DFT results

formula	space group	system	measured	functional	remark	result
BaNi$_{3}$Ge$_{2}$	P6$_{3}$/mmc, #194	substitutional Ga impurity at the Ge site (Ga$_{Ge}$), 1 in 12	-	HSEsol	-	D(E) averaged from about 0.4 eV below to about 0.4 eV above E$_{F}$ 0.451 states/eV per atom
MnFe3N4	I-42m	Co substituting for Mn, 1 in 4	-	r²SCAN+rVV10	-	D(E) averaged from about 0.4 eV below to about 0.4 eV above E$_{F}$ 0.666 states/eV per atom
Ta5W4Pt	P4/mmm	(110) surface, 9.1 Å film	-	PBEsol	-	E$_{surf}$ 2.88 J/m²
gamma-nickel orthosilicate	-	-	Ni2SiO4 (Pnma): ordered moment = 2.03 μB (for Ni, 2 K, neutron powder diffraction)	r²SCAN+rVV10	-	maximum spin magnetic moment on a single atom 1.660 Bohr magnetons
Pd2SbTe3	P-3	Sn substituting for Sb, 1 in 6	-	MACE-MPA-0 (machine-learned potential)	-	substitution energy E$_{sub}$ -0.29 eV
Hf$_{6}$In$_{2}$N	Fm-3m, #225	neutral Hf-site vacancy (V$_{Hf}$), 36-atom cell, from the pure elements	-	r²SCAN	-	E$_{form}$ 2.01 eV
SrNiGa$_{3}$(100) surface	I4mm, #107	8.5 Å film	-	PBEsol	-	D(E) averaged from about 0.2 eV below to about 0.2 eV above E$_{F}$ 0.611 states/eV per atom
Sr$_{6}$RhSb$_{2}$(10-10) surface	P-62m, #189	22.5 Å film	-	PBEsol	-	E$_{surf}$ 0.47 J/m²
HfTiCu(110) surface	I4mm, #107	10.7 Å film	-	r²SCAN	-	D(E) averaged from about 0.2 eV below to about 0.2 eV above E$_{F}$ 1.014 states/eV per atom
WTi$_{3}$C$_{4}$(100) surface	I4/mmm, #139	6.4 Å film	-	PBEsol	-	E$_{surf}$ 1.73 J/m²
NiCu3	P4/mmm	(110) surface, 7.1 Å film	-	r²SCAN	-	D(E) averaged from about 0.2 eV below to about 0.2 eV above E$_{F}$ 0.574 states/eV per atom
CaRhAl$_{11}$	P-1, #2	neutral Al-site vacancy (V$_{Al}$) (next to 9 Al, 2 Ca and 1 Rh), 26-atom cell, from the pure elements	-	PET-MAD-S 1.6 (machine-learned potential)	-	E$_{form}$ 0.58 eV
In$_{2}$Ga$_{2}$BAs$_{5}$	R3m, #160	-	-	HSE06	-	computed E$_{g}$ 0.00 eV
NbMo$_{2}$Pt$_{2}$Si$_{6}$	Cm, #8	-	-	LDA (VWN)	-	D(E) averaged from about 0.4 eV below to about 0.4 eV above E$_{F}$ 0.511 states/eV per atom
BaSrTi$_{2}$Sn$_{4}$O$_{12}$	I4mm, #107	-	-	PBEsol	-	cell volume per atom 13.0 Å³ per atom
InGa7P5As3	Cm	Ge substituting for Ga (site 6 of 7), 14.3% Ge	-	r²SCAN	doubtful	cell length a 25.70 Å; unit cell dimension b 4.027 Å; lattice constant c 6.868 Å